First-principles data

We ran HSE06 on a Cu dopant on a Mg site in ordered H2Mg0.5Zn0.5O2 (C2/m) (1 of 4 replaced) (remark: doubtful) and found that its computed largest spacing between adjacent energy levels near the Fermi level is 4.170 eV.
When BPS4 (I222) ((001) biaxial strain, ε_∥ = +2.4%) is calculated with HSEsol, the computed largest spacing between adjacent energy levels near the Fermi level is 2.926 eV and the computed HOMO-LUMO energy gap ΔE_HL is 2.926 eV. Experiment gives unstrained BPS4 (alloy, Ibam) a band gap of 3.3 eV (UV-vis-NIR spectroscopy).
When a Si dopant on a N site in YN (P6_3/mmc) (1 of 24 replaced) is calculated with PBEsol (remark: doubtful), the computed largest spacing between adjacent energy levels near the Fermi level is 0.328 eV. In experiments on undoped YN (Fm-3m), the band gap is 1.5 eV.
We ran PBEsol on a neutral Hf monovacancy in HfZr2SiO8 (Cmmm) (48-atom host supercell) (remark: doubtful: the moment doesn't fit the electron count, so bands are partly filled on this k-mesh) and found that its computed largest spacing between adjacent energy levels near the Fermi level is 2.238 eV and its computed HOMO-LUMO energy gap ΔE_HL is 0.000 eV.
We ran HSE06@PBE on Mg3P2 (Ia-3) and found that its computed largest spacing between adjacent energy levels near the Fermi level is 2.297 eV and its computed HOMO-LUMO energy gap ΔE_HL is 2.297 eV. Experiment gives it a band gap of 1.6 eV (approximate value).
We ran HSE06@PBE on SnBr2 (Pnma) and found that its computed largest spacing between adjacent energy levels near the Fermi level is 3.086 eV and its computed HOMO-LUMO energy gap ΔE_HL is 3.086 eV. In experiments on it, the band gap is 3.4 eV.
We ran B3LYP on MgGeN2 (P3m1) (at a (0001) biaxial strain of +2%, indices referred to the ordered structure's axes) and found that its computed largest spacing between adjacent energy levels near the Fermi level is 1.577 eV and its computed HOMO-LUMO energy gap ΔE_HL is 1.577 eV. When MgGeN2 (Pna21) is measured, the band gap is 4.28 eV (film, optical transmittance).
When neutral interstitial Ge in SnGe2O6 (C2) (36-atom host supercell) is calculated with PBE+D3, the computed largest spacing between adjacent energy levels near the Fermi level is 1.821 eV and the computed HOMO-LUMO energy gap ΔE_HL is 1.821 eV.
When a Li dopant on a Zn site in ordered Mg0.75Zn0.25O (Pmm2) (biaxial ε_∥ = +0.75% in (010) (parent hex. {0001}), 1/4 substitution) is calculated with r2SCAN0, the computed largest spacing between adjacent energy levels near the Fermi level is 3.925 eV and the computed HOMO-LUMO energy gap ΔE_HL is 0.000 eV.
When a neutral In antisite on the Ga site in ordered In0.75Ga0.25Se0.75S0.25 (P3m1) (32-atom host supercell) is calculated with r2SCAN+D4, the computed largest spacing between adjacent energy levels near the Fermi level is 0.835 eV and the computed HOMO-LUMO energy gap ΔE_HL is 0.835 eV.
When a Hf dopant on a Sn site in cubic perovskite SnSrO3 (1 of 8 replaced) is calculated with PBE, the computed largest spacing between adjacent energy levels near the Fermi level is 1.746 eV and the computed HOMO-LUMO energy gap ΔE_HL is 1.746 eV. When undoped SnSrO3 (Pnma) is measured, the band gap is 3.9 eV (powder, 295 K, UV-Vis-NIR reflectance).
We ran HSE06 on rock-salt LiCl and found that its computed largest spacing between adjacent energy levels near the Fermi level is 7.942 eV and its computed HOMO-LUMO energy gap ΔE_HL is 7.942 eV. In the lab, it shows a band gap of 9.4 eV (rock salt, mostly low-temperature values).